{"formula": "Cd2MgSTe3Zn", "sg": "Cm, #8", "xc": "SCAN+rVV10", "effective mass of electrons [mₑ]": 0.13}
{"formula": "LaBiO2Te", "sg": "I4mm", "case": "(100) surface, 4.0 Å film", "xc": "BEEF-vdW", "electron affinity [eV]": 3.09}
{"formula": "potassium sodium lanthanum chloride (KNa2LaCl6)", "sg": "R3, #146", "xc": "r²SCAN", "calculated widest band gap in the vicinity of the Fermi level [eV]": 5.148, "calculated HOMO-LUMO gap [eV]": 5.148}
{"formula": "GeMn9Si2", "sg": "P-3m1, #164", "xc": "HSE06", "density of states within about 0.4 eV of the Fermi energy [states/eV per atom]": 0.554, "spin polarization near EF [%]": -54.76, "largest atomic spin magnetic moment [μB]": 4.337}
{"formula": "CsSn2Br5", "sg": "I4/mcm", "xc": "HSE06", "density [g/cm^3]": 4.330, "mean nearest-neighbour distance [Å]": 2.905, "unit-cell parameter a [Å]": 8.589, "c [Å]": 16.01, "mean Cs–neighbor distance (10 nearest neighbors) [Å]": 3.845, "lab value": "a = 8.483, c = 15.28 Å (diffraction)"}
{"formula": "Al3As8B4In", "sg": "Cm, #8", "case": "Sb at the As position (Sb_As) (site 6 of 8), 1 in 24", "xc": "r²SCAN", "substitution energy [eV]": 0.18}
{"formula": "Ga2SSe", "sg": "Pmn2_1, #31", "case": "freestanding sheet, 1 layer", "xc": "HSE06+D3", "electron affinity [eV]": 3.47}
{"formula": "zirconium carbide (Zr2C)", "sg": "R-3m, #166", "case": "(11-20) surface, 8.3 Å film", "xc": "HSE06", "density of states within about 0.2 eV of the Fermi energy [states/eV per atom]": 0.568}
{"formula": "Mg2Rh intermetallic", "sg": "Cmcm, #63", "case": "(1 1 0) surface, 12.4 Å film", "xc": "r²SCAN", "calculated Eg [eV]": 0.00}
{"formula": "molybdenum nickel boride (MoNiB2)", "sg": "Pnma, #62", "case": "(0 0 1) surface, 4.5 Å film", "xc": "r²SCAN", "density of states within about 0.2 eV of the Fermi energy [states/eV per atom]": 0.538}
{"formula": "KPSe5Ti", "sg": "C2/m, #12", "case": "(0 0 1) surface, 13.1 Å film", "xc": "r²SCAN", "ionization potential [eV]": 5.78}
{"formula": "titanium zinc arsenide (Ti6ZnAs2)", "sg": "P-62m, #189", "case": "(10-10) surface, 11.9 Å film", "xc": "HSE06", "remark": "doubtful: it includes the strain energy of another functional's geometry", "specific surface energy [J/m^2]": 2.11}
{"formula": "palladium bismuth arsenide (Pd4BiAs3)", "sg": "Imm2, #44", "case": "(0 1 0) surface, 12.0 Å film", "xc": "TM", "density of states within about 0.2 eV of the Fermi energy [states/eV per atom]": 0.545}
{"formula": "scandium gallium aluminum nitride (Sc3GaAl4N8)", "sg": "Cm, #8", "case": "neutral Sc interstitial (Sc_i), 32-atom cell, from the pure elements", "xc": "MACE-MPA-0+D3(BJ) (machine-learned potential)", "defect formation energy [eV]": 3.41}
{"formula": "cesium calcium iodide (CsCaI3)", "sg": "R-3c, #167", "xc": "PBEsol+D3", "effective mass of electrons [mₑ]": 0.64}
{"formula": "magnesium hafnium antimonide (MgHfSb)", "sg": "P4/nmm, #129", "xc": "GGA-PBEsol", "C33 [GPa]": 159.8, "C44 [GPa]": 33.06, "Poisson's ratio (Voigt–Reuss–Hill average)": 0.278, "polycrystalline longitudinal sound velocity [km/s]": 4.064, "aggregate shear-wave velocity VS [km/s]": 2.255, "θD from the mean sound velocity [K]": 265.9}
{"formula": "CoCu6Al intermetallic", "sg": "R-3m, #166", "xc": "GGA-PBEsol", "remark": "without LO-TO splitting", "ω_max(Γ) [cm⁻¹]": 308}
{"formula": "AlIn2Sb3", "sg": "Imm2", "xc": "HSE06", "calculated Eg [eV]": 0.00}
{"formula": "NiAl12 intermetallic", "sg": "Im-3, #204", "xc": "MACE-MPA-0 (machine-learned potential)", "G_Hill [GPa]": 28.67, "VRH-averaged elastic modulus E [GPa]": 76.71, "C11 [GPa]": 123.5, "C12 [GPa]": 56.69, "C44 [GPa]": 25.89, "Poisson's ratio (Voigt–Reuss–Hill average)": 0.338}
{"formula": "RhPtPdSn intermetallic", "sg": "Pmmm, #47", "case": "neutral missing Pt atom (v_Pt), 32-atom cell, from the pure elements", "xc": "HSE06", "remark": "doubtful: it includes the strain energy of another functional's geometry", "defect formation energy [eV]": 1.50}
{"formula": "rhombohedral B13C2", "case": "Br at the B position (Br_B) (next to 2 C), 1 in 26", "xc": "BEEF-vdW", "density of states within about 0.4 eV of the Fermi energy [states/eV per atom]": 0.181}
{"formula": "BrCl5Cs2Ni", "sg": "I4mm, #107", "xc": "r²SCAN", "calculated widest band gap in the vicinity of the Fermi level [eV]": 0.670, "calculated HOMO-LUMO gap [eV]": 0.670}
{"formula": "CaMgBi intermetallic", "sg": "I4/mmm, #139", "xc": "GGA-PBEsol", "lowest zone-centre optic mode frequency (negative when imaginary) [cm⁻¹]": 52.50}
{"formula": "AgCu2Al3In intermetallic", "sg": "Amm2, #38", "xc": "PET-OMat-S (machine-learned potential)", "ΔEf [eV atom⁻¹]": 0.02}
{"formula": "BaSrHgSn intermetallic", "sg": "F-43m, #216", "case": "neutral Hg antisite on the Ba site (Hg_Ba), 32-atom cell", "xc": "r²SCAN", "mean radial shift ⟨Δr⟩ of the defect's first neighbours (negative if inward) [Å]": -0.287, "displacement d_max of the most displaced host atom [Å]": 0.391}
{"formula": "Pt6CuAgZn intermetallic", "sg": "Fmm2, #42", "xc": "HISS", "density of states within about 0.4 eV of the Fermi energy [states/eV per atom]": 0.475, "energy of mixing ΔE_mix (reference states: Pt6Cu2Zn and Pt6Ag2Zn, both in space group Fmmm) [meV atom⁻¹]": 12.60}
{"formula": "Ga4N3As", "sg": "Cm", "case": "(010) surface, 5.0 Å film", "xc": "PET-MAD-S 1.6 (machine-learned potential)", "specific surface energy [J/m^2]": 0.89}
{"formula": "RhNi3 intermetallic", "sg": "Pm-3m, #221", "case": "(1 1 1) surface, 4.1 Å film", "xc": "r2SCAN+rVV10", "specific surface energy [J/m^2]": 2.32}
{"formula": "As7Ga8Sb", "sg": "P3m1, #156", "case": "neutral missing As atom (v_As) (site 4 of 7), 48-atom cell", "xc": "r²SCAN", "mean radial shift ⟨Δr⟩ of the defect's first neighbours (negative if inward) [Å]": -0.331, "displacement d_max of the most displaced host atom [Å]": 0.510}
{"formula": "Br4Sb4SeTe3", "sg": "P3m1, #156", "xc": "HSE06+D3", "bulk modulus K [GPa]": 18}
{"formula": "osmium telluride (OsTe2)", "case": "(010) surface slab, about 13 Å thick", "xc": "MVS", "electron affinity [eV]": 4.84}
{"formula": "B2HgO6Sn", "sg": "R-3, #148", "xc": "HSEsol", "mean atomic volume [Å^3/atom]": 10.8}